YPuO4 (P4/mmm) by HSE06 => computed least direct gap 1.78 eV
Na4NpS5 (I4/m) by r²SCAN => computed least direct gap 0.83 eV, computed band gap with spin-orbit coupling 0.64 eV
PbPtNpO6 (P-31c) by HSE06 => computed least direct gap 2.84 eV
La5Mo2O12 (P1) by HSE06 => computed least direct gap 1.82 eV
BaCrS2 (P4/nmm) by HSE06 => computed least direct gap 1.15 eV
NaEuTlSn (F-43m) by HSE06 => computed least direct gap 0.33 eV
MnCr2Se3S (Cm) by HSE06 => computed least direct gap 1.60 eV
C4H4CuN4O6 (Pmna) by HSE06 => computed least direct gap 3.81 eV
SrPbGa4O8 (Imm2) by HSE06 => computed least direct gap 4.78 eV, computed band gap with spin-orbit coupling 4.39 eV, computed least direct gap with spin-orbit coupling 4.43 eV
CHF2KO4S2 (P21/c) by HSE06 => computed least direct gap 6.71 eV, computed band gap with spin-orbit coupling 6.69 eV
Rb2ScNpSe4 (P2/m) by HSE06 => computed least direct gap 1.46 eV
Sr2GaNbO6 (C2/m) by HSE06 => computed least direct gap 4.96 eV, computed band gap with spin-orbit coupling 4.94 eV; vs measured: Sr2GaNbO6 (I4/m): band gap = 3.8 eV (powder, diffuse reflectance)
NaThON (R-3m) by r²SCAN => computed least direct gap 2.57 eV, computed band gap with spin-orbit coupling 1.68 eV
SrYAuSe3 (C2/m) by HSE06 => computed least direct gap 0.58 eV, computed band gap with spin-orbit coupling 0.52 eV, computed least direct gap with spin-orbit coupling 0.52 eV
Rb2NaPaS4 (P2/m) by HSE06 => computed least direct gap 2.90 eV, computed band gap with spin-orbit coupling 2.60 eV, computed least direct gap with spin-orbit coupling 2.69 eV
Bi2OF4 (C2/c) by HSE06 => computed least direct gap 5.81 eV, computed band gap with spin-orbit coupling 4.96 eV, computed least direct gap with spin-orbit coupling 5.01 eV
gadolinium digermanate (Gd2Ge2O7) (P1) by HSE06 => computed least direct gap 5.21 eV
Sr2Pb2HoCu3O8 (P4/mmm) by r²SCAN (remark: 4f levels left out) => computed least direct gap 0.68 eV, computed band gap with spin-orbit coupling 0.46 eV
K2Gd4Cu4S9 (C2/m) by r²SCAN => computed least direct gap 1.19 eV
BiAuS2 (P2/c) by r2SCAN+rVV10 => computed least direct gap 1.77 eV, computed band gap with spin-orbit coupling 0.40 eV
Rb2VCl4 (I4/mmm) by HSE06 => computed least direct gap 4.05 eV
C2H6CdCl2N10 (P21/c) by HSE06 => computed least direct gap 5.44 eV, computed band gap with spin-orbit coupling 5.36 eV
Li2CrHf2S6 (C2/m) by r²SCAN => computed least direct gap 0.23 eV, computed band gap with spin-orbit coupling 0.24 eV
CsRbTlSb (Imm2) by HSE06 => computed least direct gap 0.96 eV, computed band gap with spin-orbit coupling 0.22 eV, computed least direct gap with spin-orbit coupling 0.62 eV